Simulation summary

[r2SCAN] Ge2Si [I-4m2]: calculated lowest direct bandgap = 0.769 eV
[HSE06@PBE] Ge₃O₈Sn [Immm], under uniaxial strain of -1.2% in the [010] direction: calculated lowest direct bandgap = 3.086 eV
[PBE] lithium gallate (LiGaO₂) [Cmmm]: calculated lowest direct bandgap = 2.742 eV [experiment: LiGaO2 (Pna21): optical gap = 5.6 eV (at an unstated temperature, on a sample made by ion exchange)]
[RPBE] α-cristobalite silica, under uniaxial strain of +2% in the [110] direction: calculated lowest direct bandgap = 5.735 eV [experiment: unstrained SiO2 (P42/mnm): optical gap = 8.75 eV (single crystal, 290 K, optical absorption threshold)]
[HSE06@PBE] AsGaIn₂P₂ [Imm2]: calculated lowest direct bandgap = 1.247 eV
[PBEsol] Al₄CaPbTe₈ [P422]: calculated lowest direct bandgap = 1.499 eV
[GW (G0W0 from PBE)] Cs₂Se₃Si [C2/m]: calculated lowest direct bandgap = 3.941 eV
[PBEsol+U] ilmenite-type manganese metastannate [R3̄], at p = 6 GPa: calculated lowest direct bandgap = 1.217 eV
[r2SCAN+D3(BJ)] alpha-BeCl2 [Ibam], +1.2% biaxial strain in the (001) plane: calculated lowest direct bandgap = 7.428 eV
[PBE0@PBE] Cd₂SeTe [R3m]: calculated lowest direct bandgap = 1.604 eV
[PBEsol] ClCsHK [P4mm]: calculated lowest direct bandgap = 3.186 eV
[LDA] AgAsO₂ [C2], under uniaxial strain of +0.5% in the [001] direction: calculated lowest direct bandgap = 2.436 eV
[GW (G0W0 from PBE)] half-Heusler LiMgP [F-43m], -0.5% uniaxial strain along [110]: calculated lowest direct bandgap = 3.469 eV
[HSE06] As₃In₈P₅ [Pm]: calculated lowest direct bandgap = 0.828 eV
[HSE06] AlIn₃P₄ [R3m]: calculated lowest direct bandgap = 1.921 eV [experiment: AlIn3P4 (alloy, P63mc): band gap = 2.05 eV (nanostructure, 300 K, cathodoluminescence)]
[r2SCANh] C₅Si₄Ti [R3m], at p = 4 GPa: calculated lowest direct bandgap = 2.384 eV